crystal & space group & case & functional & volume [Å³/atom] & measured \\
\hline
Ti$_9$Nb & P$\bar{6}$m2, no. 187 & -1.5% strain applied along the [0001] axis & DFT-r2SCAN & 17.3 & - \\
cubic CsPbCl3 & Pm-3m & - & SevenNet-0 (machine-learned potential) & 37.8 & volume 35.22 Å³/atom (diffraction) \\
EuTa$_2$O$_6$ & P4/mmm, no. 123 & (001) in-plane biaxial strain of -1.6% & PET-OMat-S (machine-learned potential) & 13.7 & unstrained EuTa2O6 (Pmmm): volume 13.02 Å³/atom (diffraction) \\
PbMgS2 & P-6m2 & - & r2SCAN+rVV10 & 29.6 & - \\
SnSiO$_4$ & P2, no. 3 & - & DFT-PBEsol & 14.0 & - \\
Zr10Sn7 & P-31m & - & DFT-PBEsol & 22.0 & - \\
PdSi & Pm$\bar{3}$m, no. 221 & - & PET-OMAD-S (machine-learned potential) & 13.9 & PdSi (Pnma): volume 14.51 Å³/atom (diffraction) \\
TaMoS$_2$Se$_2$ & P$\bar{6}$m2, no. 187 & - & PBE+D3(BJ) & 19.3 & - \\
Hf$_5$Zr$_5$Pt$_6$ & Amm2, no. 38 & (001) in-plane biaxial strain of +1% & PET-MAD-S 1.6 (machine-learned potential) & 19.7 & - \\
TaWRh$_6$ & P4/mmm, no. 123 & - & PET-OMat-S (machine-learned potential) & 14.6 & - \\
WSiC$_2$ & P3m1, no. 156 & - & DFT-PBEsol & 11.5 & - \\
Li$_2$Ag$_4$O$_3$ & P$\bar{3}$m1, no. 164 & external pressure of 6 GPa & SevenNet-0 (machine-learned potential) & 12.7 & - \\
CSi$_3$ & R$\bar{3}$m, no. 166 & - & BLYP & 16.1 & - \\
Sb$_2$Se$_2$Te & R$\bar{3}$m, no. 166 & (0001) in-plane biaxial strain of +3% & PBE+D3(BJ) & 28.6 & unstrained Sb2Se2Te (R3m): volume 28.79 Å³/atom (diffraction) \\
RbLi2Sb & Fm-3m & - & PBE+D4 & 24.9 & - \\
CdSc$_2$S$_4$ & Fd$\bar{3}$m, no. 227 & - & DFT-PBEsol & 21.8 & - \\